Calculated properties

CaCu4SbAs (space group Cmmm), under 12 GPa pressure; r2SCAN; density of states within about 0.4 eV of the Fermi level: 0.202 states/eV per atom
LaInS2 (space group R-3m); r2SCAN; hole mass (harmonic mean over directions): 0.392 m_e
PbSnO3 (space group Pnma), at 6 GPa; HSE06 (remark: doubtful: it includes the strain energy of another functional's geometry); enthalpy relative to the Fd-3m structure: -162.2 meV/atom
Ag2InSbSe4 (space group I-4m2), (001)-plane biaxial strain: +0.5%; PBEsol; volume: 22 Å³ per atom
Sr2RhPt3Si4 (space group P-4m2); PBEsol; density of states within about 0.2 eV of the Fermi level: 0.459 states/eV per atom; shear modulus (Hill average): 51.81 GPa; Young's modulus (Hill average): 137.3 GPa; elastic constant C11: 196.2 GPa; elastic constant C12: 76.01 GPa; elastic constant C13: 110.8 GPa
KNa2PO4 (space group I-42m); HSE06+BSE; binding energy of the lowest direct exciton: 1.382 eV; refractive index at 589 nm with excitons: 1.579
ZnNi3S4 (space group P-43m); MACE-MPA-0 (machine-learned potential); shear modulus (Hill average): 13.89 GPa; Young's modulus (Hill average): 37.20 GPa; elastic constant C11: 61.60 GPa; elastic constant C12: 26.77 GPa; elastic constant C44: 11.94 GPa; Poisson's ratio (Hill average): 0.339
double perovskite Sr2AlNbO6; revTPSS; calculated band gap: 2.9 eV
Na2Rb2TeSe (space group Imma); MACE-MPA-0 (machine-learned potential) (remark: without LO-TO splitting); highest zone-center phonon: 156 cm⁻¹
Ti3SbTe6 (space group R-3), same cell size and shape as Ti3VTe6; PBEsol; density of states within about 0.2 eV of the Fermi level: 0.555 states/eV per atom
Fe7GaN2 (space group P4/mmm); SCAN; density of states within about 0.2 eV of the Fermi level: 0.519 states/eV per atom; spin polarisation near the Fermi level: -64.46 %; largest spin moment on one atom: 3.064 μB
HgF (space group I4/mmm); LDA; volume: 17 Å³ per atom; vs lab value: volume = 18.25 Å³/atom (diffraction)
La2AgAuSn4 (space group Amm2); PET-OMat-S (machine-learned potential); formation energy: -0.5 eV per atom
Fe6Co2Pt3Ni (space group Amm2); SevenNet-l3i5 (machine-learned potential); shear modulus (Hill average): 61.28 GPa; Young's modulus (Hill average): 166.4 GPa; Poisson's ratio (Hill average): 0.358; longitudinal speed of sound in a polycrystal: 4.809 km/s; transverse speed of sound in a polycrystal: 2.264 km/s; elastic Debye temperature: 325.2 K
CaSbAsO6 (space group P312); r2SCAN; volume: 12 Å³ per atom
CsCrTeO6 (space group P312), under 5 GPa pressure; r2SCAN; electron effective mass: 3.18 electron masses
FeNi9Zn2 (space group P4/mmm); PET-OMat-S (machine-learned potential); elastic constant C44: 116.8 GPa; Poisson's ratio (Hill average): 0.304; longitudinal speed of sound in a polycrystal: 5.663 km/s; transverse speed of sound in a polycrystal: 3.007 km/s; elastic Debye temperature: 447.0 K
ScTa2Ga4 (space group I4/mmm), -0.75% biaxial strain in the (001) plane; SevenNet-l3i5 (machine-learned potential); energy relative to the unstrained cell: 1.061 meV/atom; mean in-plane stress, positive in tension: -1.277 GPa
SnH8 (space group I-4m2), at 1 GPa; mTASK; electron effective mass: 0.54 electron masses
ScTi3Si2 (space group Fmm2); r2SCAN-L; density of states within about 0.2 eV of the Fermi level: 0.854 states/eV per atom
Sc2VPO8 (space group I-4m2), under 3 GPa pressure; LAK; electron effective mass: 1.69 electron masses
TiNi2Al5 (space group P2/m); MACE-MPA-0 (machine-learned potential); bulk modulus: 118 GPa
InScBi (space group P4/nmm); r2SCAN; formation energy: -0.4 eV per atom
Li2CuCl3 (space group I4/mmm); r2SCAN; volume: 16 Å³ per atom